Compound  Symmetry  Case  Functional  Remark  Result  lab value
ordered Ge$_{0.5}$Si$_{0.5}$O$_{2}$  C2  -  r2SCAN  -  lattice parameter along the a axis 8.890 Å; unit cell dimension b 5.025 Å; c 8.407 Å; angle β between the conventional lattice vectors a and c 91.01 deg  -
orthorhombic germanium(II) sulfide  Pnma  2D sheet, 3-layer  PBE0@PBE  -  computed direct band gap 2.648 eV  bulk GeS (Pnma): smallest direct gap 1.6 eV (single crystal, room-temperature absorption)
WN  P3m1  neutral H interstitial, 36-atom cell, N-rich  r2SCAN+D3(BJ)  -  ΔE$_{f}$ -0.20 eV  -
Au (gold)  Fm$\bar{3}$m  (111)-oriented surface, film thickness 16.5 Å  PBEsol  -  specific surface energy 0.99 J/m²  Au (fcc, Fm-3m): mean surface energy 1.4 J/m² (solid surface tension)
Al2 As1 In5 P6  Imm2  -  PBE  -  E$_{f}$ -0.33 eV atom⁻¹  -
MgI$_{2}$ (magnesium diiodide)  -  2D sheet  r2SCAN  -  IP 6.78 eV  -
WSSe  C2/m  sheet, 1 layer  PBE+D3(BJ)  -  E$_{f}$ -0.64 eV atom⁻¹  -
1T-HfS2  P-3m1  sheet, 2 layers  HSE06@PBE  -  EA 4.81 eV  -
face-centered cubic palladium(111)  -  film thickness 13.4 Å  PBEsol  -  vacuum work function 5.37 eV  work function 5.55 eV ((111) face)
ordered Mg$_{0.5}$Zn$_{0.5}$O  R$\bar{3}$m  neutral antisite magnesium on the zinc sublattice (MgZn), 28-atom simulation cell  PBE  -  average outward displacement of the defect's nearest neighbors -0.029 Å; displacement d$_{max}$ of the most displaced host atom 0.029 Å  -
Hf4ZrTi3S16  P-3m1  -  MACE-MPA-0+D3(BJ) (machine-learned potential)  -  C$_{44}$ 8.12 GPa; highest Γ-point phonon frequency of the simulation cell 348.7 cm^-1  -
ordered Hf$_{0.5}$Ti$_{0.5}$Si(100)  Pmn2$_{1}$  film thickness 3.7 Å  PBEsol  -  specific surface energy 2.17 J/m²  -
LiPdGa$_{2}$ intermetallic  Fm$\bar{3}$m  gold substitutional on palladium (AuPd), 1/8 substitution  SevenNet-l3i5 (machine-learned potential)  -  energy of substitution 0.90 eV  -
Ca3PbI8  P-3m1  -  PBE+D3(BJ)  -  E$_{f}$ -1.70 eV atom⁻¹  -
MnCo intermetallic  P$\bar{6}$m2  (11$\bar{2}$0)-oriented surface, film thickness 7.3 Å  r2SCAN  doubtful  vacuum work function 3.99 eV  -
ordered NiGe$_{0.625}$Si$_{0.375}$  Pm  copper substitutional on germanium (CuGe) (site 5 of 5), 1/10 substitution  PBE  -  lattice parameter along the a axis 5.387 Å; unit cell dimension b 3.323 Å; c 11.68 Å; mean dopant-site bond length (CN = 6) 2.490 Å; relative change in volume per atom -0.676 %  -